Task: estimate the N12-SX result for monoclinic Sb₄S₅ (#4) (at 1 GPa).
Answer: calculated bandgap 1.9 eV

Task: estimate the HISS result for tetragonal AgAlGeO₄ (#82).
Answer: calculated bandgap 4.4 eV

Task: estimate the r2SCAN+rVV10 result for trigonal Pt₃Se₄Te₂ (#156) (at 2 GPa).
Answer: calculated bandgap 0.0 eV

Q: What does DD-RSH-CAM give for orthorhombic In₂Ga₂AlAs₅ (#44)?
A: The calculated bandgap is 1.1 eV.

Q: What does HISS give for Mo3AlGa2Sb3 (Fmm2) (-2.4% biaxial strain in the (100) plane)?
A: The calculated bandgap is 0.0 eV.

Q: What does DFT (r2SCAN) give for D022 NbAl3 (I4/mmm) (-0.5% uniaxial strain along [100])?
A: The calculated bandgap is 0.0 eV.
When unstrained NbAl3 (tI8 (Al3Ti type), I4/mmm) is measured, the band gap is 0 eV (a metal, no gap).

Q: What does DFT (PBEsol) give for tetragonal Mg₂SeTe (#122)?
A: The calculated bandgap is 2.3 eV.

Q: What does hybrid DFT (HSE06) give for hexagonal Nb₂PtAl₃ (#194)?
A: The calculated bandgap is 0.0 eV.

Q: What does vdW-DF2 give for ilmenite-type NaNbO₃ (+2% equibiaxial strain in (0001))?
A: The calculated bandgap is 3.8 eV.
In experiments on NaNbO3 (Pbcm), the optical gap is 3.5 eV (at an unstated temperature, by electron energy-loss spectroscopy, on a polycrystal).

Task: estimate the HSE12 result for tetragonal Co₄NiPd₃Si₄ (#121).
Answer: calculated bandgap 0.0 eV

Task: estimate the DFT-LDA result for orthorhombic Nb₅Ir (#65).
Answer: calculated bandgap 0.0 eV

Q: What does DFT (PBEsol) give for tetragonal LaYV₂O₈ (#82)?
A: The calculated bandgap is 2.8 eV.